Task: estimate the DFT-PBEsol result for ILa₂O₄Yb (space group P4/mmm) (biaxially strained by +2% in the (001) plane) (remark: 4f levels left out).
Answer: calculated bandgap energy 2.69 eV

Experimentally, unstrained Ba2WO5 (Pnma) has a band gap of 3.9 eV (powder, UV-vis diffuse reflectance).
Task: estimate the DFT-HSE06 result for Ba2WO5 (space group Pnma) (+2.25% shear strain between [001] and [100]).
Answer: calculated E_g (direct) 4.343 eV, ΔE vs. the undeformed cell 1.180 meV per atom and τ_shear 1.095 GPa

Task: estimate the DFT-PBEsol result for TiMnPdCd (space group Pmmm) (remark: doubtful).
Answer: E_form -0.13 eV/atom

Q: What does DFT-PBEsol give for Hf₂O₈SiTi (space group Cmm2) (biaxially strained by -3% in the (001) plane)?
A: The average volume per atom is 10.2 Å^3/atom.

Q: What does DFT-HSE06 give for UNi4Zn (space group F-43m) (+0.8% biaxial strain in the (001) plane)?
A: The DOS near E_F (about ±0.2 eV) is 0.608 states/eV per atom.

Q: What does DFT-r2SCAN give for InBN2 (space group R3m) (remark: without LO-TO splitting)?
A: The ω_max(Γ) is 1162 cm^-1.

Task: estimate the DFT-r2SCAN result for PbHgSeTe (space group Pmm2) (remark: doubtful: so small a gap may close between the k-points).
Answer: calculated bandgap energy 0.08 eV

Task: estimate the DFT (LDA) result for Ti5Ta (space group Amm2).
Answer: DOS near E_F (about ±0.2 eV) 1.429 states/eV per atom

Task: estimate the DFT-r2SCAN result for Ge₂NZr₆ (space group P3̄1m) (biaxially strained by +1% in the (112̄0) plane).
Answer: DOS near E_F (about ±0.2 eV) 0.748 states/eV per atom, ΔE vs. the undeformed cell 1.673 meV per atom and average of the two in-plane principal stresses (tension taken as positive) 1.408 GPa

Q: What does DFT-PBEsol give for AsInO₃ (space group Pnma)?
A: The aggregate shear-wave velocity V_S is 2.966 km s⁻¹ and the θ_D^el is 425.3 K.

Task: estimate the SevenNet-l3i5 (machine-learned potential) result for Fe7Pd9 (space group I4/mmm) (-0.5% biaxial strain in the (110) plane) (remark: not the ground state; doubtful: it relaxed to a cell whose proportions differ from the given one's by over 8%).
Answer: ΔE vs. the undeformed cell 0.668 meV per atom and average of the two in-plane principal stresses (tension taken as positive) -1.513 GPa

Task: estimate the PBEsol+D3 result for Ag₂CdSe₃SnTe (space group Cm).
Answer: calculated bandgap energy 0.00 eV

Task: estimate the DFT-HSE06 result for CrZn₁₂ (space group Im3̄) (remark: not the ground state).
Answer: total magnetic moment per atom 0.31 μB/atom

When unstrained Pd3V (I4/mmm) is measured, the volume is 14.34 Å³/atom (diffraction).
Q: What does MACE-MPA-0 (machine-learned potential) give for L12 Pd₃V (biaxially strained by -1% in the (001) plane)?
A: The average volume per atom is 14.8 Å^3/atom.

Task: estimate the DFT-r2SCAN result for As₄Zr₃ (space group I4̄3d) ([001] axis strained uniaxially by -2.4%).
Answer: DOS near E_F (about ±0.4 eV) 0.215 states/eV per atom, ΔE vs. the undeformed cell 6.494 meV per atom and uniaxial stress (+ tensile, − compressive) -4.469 GPa

Task: estimate the r2SCAN+D3(BJ) result for S₄Se₆Sn₃Ti₂ (space group P3m1).
Answer: average volume per atom 23.4 Å^3/atom